Simulation summary

As measured, Br2Cs2I4Sn (alloy, Fm-3m) has an optical gap of 1.4 eV (film, UV-vis-NIR absorption edge). Within HSE06@PBE, Br2Cs2I4Sn [Imm2] is found to have a calculated bandgap energy of 1.2 eV.
Within SevenNet-0 (machine-learned potential), FeGe2La2Mo [P-4m2] (remark: doubtful: it relaxed to a cell whose proportions differ from the given one's by over 8%) is found to have a lowest zone-center optical phonon frequency (negative if imaginary) of 51.63 cm⁻¹.
Measurements on ZnGeN2 (Pna21) find a volume of 11.40 Å³/atom (diffraction). beta-NaFeO2-type zinc germanium nitride was studied in PBEsol, where its average volume per atom equals 11 Å3/atom.
Within LDA, AlLi2 [Cmcm] is found to have an average volume per atom of 16 Å3/atom.
Measurements on AlN (2H, P63mc) find a band gap of 6.2 eV (direct). AlN (aluminum nitride) [P63/mmc] (starting prototype: NiAs) was studied in HSE06+D3(BJ), where its calculated bandgap energy equals 6.2 eV.
C4PdPtRb4 [P-3m1] (-3% biaxial strain parallel to (0001)) was studied in PET-MAD-S 1.6 (machine-learned potential), where its lowest zone-center optical phonon frequency (negative if imaginary) equals 46.25 cm⁻¹.
Pb2GeSi [R3m] (on the lattice of Sn2GeSi) was studied in PBEsol (remark: doubtful), where its DOS near EF (about ±0.2 eV) equals 0.087 states/eV per atom.
PdPtSe4 [P21/c] (-0.5% biaxial strain parallel to (001)) was studied in rev-vdW-DF2, where its largest Se–ligand distance in the first coordination shell equals 2.480 Å and its lattice strain perpendicular to the (001) planes equals 0.211 %.
CdHgAsI [R3m] (-3% biaxial strain in the (0001) plane) was studied in PBE, where its average volume per atom equals 36 Å3/atom.
Au2GeInLa2 [P3m1] (under uniaxial strain of +2% in the [1-100] direction) was studied in PBE, where its DOS near EF (about ±0.2 eV) equals 0.668 states/eV per atom, its strain energy Es equals 1.647 meV per atom and its longitudinal stress in uniaxial tension (+) or compression (−) equals 0.934 GPa.
Experiment gives SiC (phase not stated) a formation enthalpy of -67 kJ/mol (298 K). Within rev-vdW-DF2, SiC (silicon carbide) [R3m] is found to have an enthalpy of formation of 0.5 eV per atom.
Within HSE06, a freestanding sheet of ordered Sn0.5Ge0.5S2 is found to have a calculated Eg^dir of 1.966 eV.
NiCoPt2 [Cmmm] (-2% biaxial strain in the (010) plane) was studied in vdW-DF-cx, where its magnetic moment equals 0.8 μ_B/atom.
A sheet of TiSnS4 (+3% biaxial strain in its plane) was studied in revPBE, where its EA equals 6.2 eV.
A freestanding sheet of Mg2SSe6Sn was studied in PBE (remark: doubtful), where its EA equals 4.5 eV.
Within SevenNet-0 (machine-learned potential), GeS (germanium monosulfide) [Fm-3m] (in the GeSe lattice) is found to have a Voigt–Reuss–Hill shear modulus of 38.70 GPa, an E_VRH of 83.83 GPa, an elastic stiffness coefficient c11 of 122.8 GPa, an elastic stiffness coefficient c12 of -11.15 GPa, an elastic stiffness coefficient c44 of 26.34 GPa and a ν_VRH of 0.083.
Pb2O3 (lead sesquioxide) [Cmcm] was studied in PBEsol, where its hole effective mass mh* harmonically averaged over directions equals 1.250 mₑ.
Within SevenNet-0 (machine-learned potential), BaCuRuAs2 [I-4m2] (+1% uniaxial strain along [001]) is found to have a strain energy Es of 0.182 meV per atom and a longitudinal stress in uniaxial tension (+) or compression (−) of 0.277 GPa.
Within PBE, ordered Sn0.25Ge0.75O2 [P3m1] is found to have an average volume per atom of 23 Å3/atom.
In the lab, TiO2 (P42/mnm) shows an electronic permittivity of 6.34 (average over crystal directions). In the lab, TiO2 (anatase, I41/amd) shows a refractive index of 2.55 (powder). In the lab, TiO2 (rutile, P42/mnm) shows a size of the birefringence of 0.279 (single crystal, at 650 nm). TiO2 (titanium dioxide) [P6222] was studied in PBE, where its lowest zone-center optical phonon frequency (negative if imaginary) equals 12.80 cm⁻¹, its ⟨ε∞⟩ equals 3.657, its static refractive index n(0) averaged over directions equals 1.912 and its linear birefringence (e-ray index minus o-ray index) equals 0.036.
Within LDA, HfSSe [P3m1] (uniaxial [0001] strain of -4.5%, laterally clamped) (remark: doubtful: the gap is so narrow that the bands may be crossed or inverted) is found to have a calculated bandgap energy of 0.1 eV.
hcp Cu [P63/mmc] (+2.4% biaxial strain in the (11-20) plane) was studied in WC (remark: doubtful), where its strain energy Es equals 9.849 meV per atom.
TiSiO4 (titanium orthosilicate) [Cmmm] was studied in GW (G₀W₀@PBEsol), where its calculated bandgap energy equals 2.9 eV.
As measured, Sr2MnO4 (I4/mmm) has a volume of 12.80 Å³/atom (diffraction). Sr2MnO4 [I4/mmm] was studied in PBEsol, where its average volume per atom equals 13 Å3/atom.
Experiment gives unstrained PbCl2 (Pnma) a volume of 25.91 Å³/atom (diffraction). PbCl2 (lead chloride) [Fm-3m] (under uniaxial strain of -3% in the [110] direction) was studied in PBE, where its average volume per atom equals 29 Å3/atom.
WAl2NbCo8 [P3m1] was studied in PBEsol, where its DOS near EF (about ±0.4 eV) equals 1.205 states/eV per atom, its spin polarization P close to the Fermi level equals -10.53 % and its largest single-site spin moment (m_max) equals 0.473 μ_B.
Within HSE06@PBE, BiLi2NbO6 [R-3] (+1.6% biaxial strain parallel to (0001)) is found to have a calculated Eg^dir of 3.182 eV.
Within GLLB-SC, Na2H2SbCl [Pm] is found to have an electron band mass of 0.27 mₑ.
Within PBE+U, Mn2O14Pb3Si4 [P321] is found to have an enthalpy of formation of -2.4 eV per atom.
Within MACE-MPA-0 (machine-learned potential), AsBInSb [Pmm2] (remark: doubtful: the cell is unstable against strain in DFT) is found to have a Voigt–Reuss–Hill shear modulus of 12.52 GPa and an E_VRH of 34.95 GPa.
Cu10KY [P6/mmm] was studied in PET-OMAD-S (machine-learned potential), where its average volume per atom equals 15 Å3/atom.
I2NbP2Sc [Pm] was studied in r2SCAN, where its calculated bandgap energy equals 0.7 eV.